First-principles data

With r2SCAN, we obtain for ordered Ba0.5Sr0.5HfO3 (Fm-3m) an average volume per atom of 14.1 Å^3/atom. With r2SCAN, we obtain for Au2CuSn3 (Cm) a formation enthalpy of -0.09 eV/atom. With revPBE+D3(BJ), we obtain for AuAg3 (Pmmn) (ε_[010] = +1.2%, uniaxial) an electronic density of states near the Fermi level (within about 0.2 eV) of 0.234 states/eV per atom. With GFN1-xTB (tight binding), we obtain for Chevrel-phase Mo6PbS8 an electronic density of states near the Fermi level (within about 0.4 eV) of 0.618 states/eV per atom. Calculations on Ge4SSe2Te (Pm) with rev-vdW-DF2 (remark: doubtful) yield an electron effective mass of 0.21 mₑ. With AM05, we obtain for KGeI2Br (P4/mmm) a frequency of the lowest Γ-point optical mode (negative values denote imaginary frequencies) of -74.79 cm^-1. With LDA, we obtain for SrCaRuO4 (I4mm) a DOS at the Fermi level of 0.481 states/eV per atom and a highest spin magnetic moment among all atomic sites of 0.000 μ_B. Measurements on unstrained ZnTe (zinc blende, F-43m) find a highest zone-centre phonon of 177 cm⁻¹ (single crystal, 300 K, off-resonance Raman). With PBE, we obtain for ZnTe (zinc telluride) (+1% (111) biaxial strain) (remark: without LO-TO splitting) an ω_max(Γ) of 166 cm^-1. Calculations on ordered Ta0.5Nb0.5C (P-3m1) with PBEsol yield a frequency of the lowest Γ-point optical mode (negative values denote imaginary frequencies) of 81.83 cm^-1. With PBEsol, we obtain for RuSi (ruthenium monosilicide) (P2_13) (at the lattice parameters of CoSi) a calculated minimum direct band gap of 0.276 eV. With SCAN, we obtain for GeAsO3 (Fm-3m) a reciprocal of the direction-averaged inverse hole effective mass of 0.876 mₑ. With PBE, we obtain for InAg3Li4S4 (P-43m) a frequency of the lowest Γ-point optical mode (negative values denote imaginary frequencies) of 20.19 cm^-1 and a signed birefringence (nε − nω) of 0.000. Calculations on Ca2Fe3Ge2 (Pmma) with PBE yield a highest spin magnetic moment among all atomic sites of 2.200 μ_B. In the lab, unstrained SnO2 (P42/mnm) shows a Young's modulus of 263 GPa (298 K), a Poisson's ratio of 0.291 (polycrystal, 293 K) and a longitudinal speed of sound of 7.046 km/s (single crystal, Voigt-Reuss-Hill average of ultrasonic elastic constants). In the lab, unstrained SnO2 (cassiterite (rutile structure), P42/mnm) shows a shear modulus of 101.8 GPa (298 K, isotropic average). In the lab, unstrained SnO2 (rutile, P42/mnm) shows a transverse speed of sound of 3.75 km/s (polycrystal). With r2SCAN, we obtain for SnO2 (tin dioxide) (Pbcn) (at the lattice parameters of PbO2) a VRH shear modulus G of 70.15 GPa, a modulus of elasticity (Hill average) of 166.5 GPa, a ν (Hill average) of 0.187, a speed of sound (longitudinal, polycrystalline) of 5.484 km/s and a polycrystalline transverse sound velocity of 3.404 km/s. Calculations on NbCr2MoN4 (Pmm2) with PBE yield an electronic density of states near the Fermi level (within about 0.2 eV) of 0.498 states/eV per atom. With PBE+D3(BJ), we obtain for Hf2Pt2SSe7 (P3m1) an average volume per atom of 22.2 Å^3/atom.